SevenNet-0 (machine-learned potential) predicts that Co2Ni3Al3 (Amm2, #38) (at a pressure of 2.5 GPa) (remark: doubtful: it relaxed to a cell whose proportions differ from the given one's by over 8%) has a cell volume per atom of 11 A^3/atom.

AM05 predicts that BaSrO2 (P-6m2) (+2% uniaxial strain along [11-20], other dimensions held) has a theoretical minimum direct band gap of 2.834 eV.

SevenNet-0 (machine-learned potential) predicts that K2PbTa2O7 (I4/mmm, #139) has an E_form of -2.4 eV per atom.

optPBE-vdW predicts that CaMg (Pnma) has a cell volume per atom of 31 A^3/atom.

r²SCAN gives Hf2PdSi2 (C2/m, #12) an E_form of -0.9 eV per atom.

r²SCAN predicts that Nb2V2Pt (Pm, #6) (ordered Pm structure with 52% unlike-atom pairs) has a theoretical E_g of 0.0 eV.

HSE06 gives VPt3 (P63/mmc) a density of states within about 0.2 eV of the Fermi energy of 0.604 states/eV per atom, a spin polarisation of the electronic states near the Fermi level of 69.91 %, a maximum atom-resolved spin moment of 1.570 μB, a Poisson's ratio (Hill) of 0.377, a polycrystalline longitudinal sound velocity of 4.010 km s⁻¹ and a transverse elastic wave velocity in the polycrystal of 1.781 km s⁻¹. Experimentally, VPt3 (phase not stated) has an ordered moment of 1 μB (for V, 1.7 K, atomically ordered).

HSE03 gives Hf8Ru3Pd (P4/mmm, #123) a theoretical E_g of 0.0 eV.

BEEF-vdW gives LiNb13O33 (C2/m, #12) a theoretical E_g of 2.0 eV.

SevenNet-l3i5 (machine-learned potential) gives GeO2 (Pnma, #62) a cell volume per atom of 11 A^3/atom. Experimentally, GeO2 (P42/mnm) has a volume of 9.23 Å³/atom (diffraction).

TM gives K3Na2AuO2Te (P-4m2, #115) a directional harmonic mean hole mass ⟨1/m_h*⟩⁻¹ of 1.471 m_0.

r²SCAN gives LuCo (Cmcm) a density of states within about 0.2 eV of the Fermi energy of 0.899 states/eV per atom and a ⟨v_F⟩ of 1.876 10⁵ m/s.

MACE-MPA-0 (machine-learned potential) gives Ni3AuCu2In2 (Amm2, #38) an E_form of 0.0 eV per atom.

OFR2 gives NbCo7 (Fm-3m, #225) a density of states within about 0.2 eV of the Fermi energy of 0.956 states/eV per atom, a spin polarisation of the electronic states near the Fermi level of -66.56 % and a maximum atom-resolved spin moment of 1.962 μB.

PET-OMat-S (machine-learned potential) gives TiRhP (Pnma) a lowest optical phonon frequency at Γ (imaginary shown as negative) of 103.9 cm^-1.

HSE06 gives Pb2MgSbAs (Cmc21) a cell volume per atom of 29 A^3/atom.

PBEsol predicts that Mn3Pb (Pm-3m, #221) (remark: not the ground state) has an incompressibility of 106 GPa.

r²SCAN predicts that MoAu3Ni (C2/c, #15) has an a of 4.865 Å, a b-axis lattice constant of 13.84 Å, a c-axis length of 4.862 Å, a density of 15.73 g/cm3, an average nearest-neighbor distance ⟨d_NN⟩ of 2.650 Å and a conventional unit-cell parameter β of 105.9 deg.

r²SCAN predicts that PtCu (C2) (-3.6% biaxial strain in the (100) plane, other dimensions held) has a theoretical E_g of 0.0 eV.

r²SCAN gives BaMgLa2O5 (Immm, #71) an electron band mass of 0.85 m_0.

r2SCAN+D3(BJ) gives BeZnSeTe (Pmm2, #25) ((010) in-plane biaxial strain of -3%, no out-of-plane cell relaxation) a theoretical E_g of 1.7 eV.

SOGGA gives Co2Ti3Al3 (Pmmm, #47) (in the unit cell of Co2Cu3Al3) a density of states within about 0.2 eV of the Fermi energy of 0.550 states/eV per atom.

LDA predicts that ordered In0.2Al0.8As0.8Sb0.2 (I-4m2, #119) (at a pressure of 8 GPa) has a theoretical E_g of 0.9 eV.

HSE06 predicts that Sr2ScRuO6 (P-1, #2) (in the unit cell of Sr2LaRuO6) has a maximum atom-resolved spin moment of 2.192 μB and a 50th-percentile optical transition energy of 7.192 eV. In the lab, unstrained Sr2ScRuO6 (P21/c) shows an ordered moment of 1.97 μB (for Ru, 3 K, neutron powder diffraction).